crystal & symmetry & system & method & remark & result & measured \\
\hline
NpTe & Fm-3m & - & r²SCAN & - & shear modulus 30.1 GPa; Young's modulus 77 GPa & - \\
CsKPtTe$_2$ & Cmcm & - & optB86b-vdW & - & volume 36.2 Å³ per atom & - \\
CeMg$_8$Zn & Cm & - & r²SCAN & the magnetic order is undecided & net magnetic moment 0.00 μB per atom & - \\
Pb$_2$FeTaO$_6$ (lead ferrotantalate) & Amm2 & - & r²SCAN+U & - & volume 13.0 Å³ per atom & - \\
Te$_{15}$Br$_2$Cl$_2$ & P1 & - & HSE06 & - & calculated band gap 0.87 eV & - \\
CsCrF$_6$ & R-3m & - & r²SCAN+U & - & calculated band gap 0.88 eV & - \\
ordered Hf$_{0.5}$Zr$_{0.5}$Cl$_4$ & Pma2 & - & PBE & - & formation energy -1.84 eV per atom & - \\
trigonal TiZnS2Cl2 & P-3m1, no. 164 & - & HSEsol & - & net magnetic moment 0.00 μB per atom & - \\
LiCo$_2$VS$_4$ & Fmm2 & - & r²SCAN & - & formation energy -0.88 eV per atom & - \\
Ba9Ni & P1 & - & PBEsol & - & formation energy 0.03 eV per atom & - \\
BaCrO$_4$ (barium chromate(VI)) & P2$_1$/m & spin-paired calculation & PBE & - & calculated least direct gap 2.91 eV & BaCrO4 (Pnma): band gap = 2.6 eV \\
YZrBi & I4/mmm & - & r²SCAN & - & volume 26.6 Å³ per atom & - \\
Li3UO4 & I4/mmm & - & r²SCAN & - & net magnetic moment 0.00 μB per atom & - \\
Y2CI2 & P-3m1 & - & r²SCAN+D4 & - & formation energy -1.20 eV per atom & - \\
rock salt thorium nitride & - & - & r²SCAN+rVV10 & - & volume 17.1 Å³ per atom & volume = 17.01 Å³/atom (diffraction) \\
ThOsI & P-3m1 & - & r²SCAN+rVV10 & the magnetic order is undecided & largest atomic moment 0.15 μB; magnetisation 0.02 T; size of the spin polarisation at Fermi level 36 %; lead of parallel spins over the best other order 3 meV per magnetic atom & - \\
Fe4Co3Ge & R-3m & - & PBE & - & largest atomic moment 2.77 μB; magnetisation 1.82 T; size of the spin polarisation at Fermi level 0.0 %; lead of parallel spins over the best other order 148 meV per magnetic atom & - \\
LiTl$_3$F$_6$ & R-3m & - & r²SCAN & - & density 7.62 g/cm³; energy above competing phases 25 meV/atom; cohesive energy 3.53 eV/atom & - \\
CuCr$_2$O$_4$(SO$_4$)$_2$ & P-1 & - & r²SCAN & - & density 3.22 g/cm³; energy above competing phases 30 meV/atom; cohesive energy 4.50 eV/atom & - \\
SrPd$_2$AuSb & P4/nmm & - & PBE & - & density 8.97 g/cm³; energy above competing phases 40 meV/atom; cohesive energy 3.58 eV/atom; states at Fermi level 0.51 per eV per atom & - \\
CsAuTe$_2$ & P4/mbm & - & HSE06 & - & calculated band gap 1.32 eV & - \\
NaBa$_2$FeS$_4$ & P-1 & - & r²SCAN & - & calculated band gap 1.49 eV & - \\
Ti$_5$MoSb$_2$ & Pmmm & - & PBEsol & - & net magnetic moment 0.00 μB per atom & - \\
Cs$_2$NiO$_3$ & Cmcm & - & r²SCAN & - & calculated band gap 0.34 eV & - \\
CsZnCl$_3$ & Pm-3m & - & r²SCAN+rVV10 & - & bulk modulus 45 GPa; shear modulus 24 GPa; Young's modulus 62 GPa & - \\
MnMoN$_2$ & Pbcm & - & r²SCAN & - & shear modulus 124.8 GPa; Young's modulus 321 GPa & - \\
Mg$_2$Si (dimagnesium silicide) & Cmc2$_1$ & - & PBE & - & density 2.11 g/cm³; cohesive energy 2.57 eV/atom; states at Fermi level 0.25 per eV per atom & Mg2Si (CaF2 type, Fm-3m): density = 1.988 g/cm³ \\
InTaS$_2$ & P-6m2 & - & r²SCAN+rVV10 & - & density 7.29 g/cm³; cohesive energy 5.31 eV/atom; states at Fermi level 0.331 per eV per atom & - \\
Ac2MgO4 & I4/mmm & - & HSE06 & - & calculated least direct gap 4.04 eV & - \\
FeOBr (iron(III) oxybromide) & Pmmn & - & r²SCAN+U+rVV10 & - & density 4.66 g/cm³; energy above competing phases 16 meV/atom & - \\
SrMn$_2$O$_4$ & Ama2 & - & r²SCAN+U+rVV10 & - & energy above competing phases 37 meV/atom & - \\
BiCuS2 & Cmc21 & - & r²SCAN+rVV10 & - & formation energy -0.35 eV per atom & BiCuS2 (Pnma): formation enthalpy = -138.2 kJ/mol (298 K, EMF) \\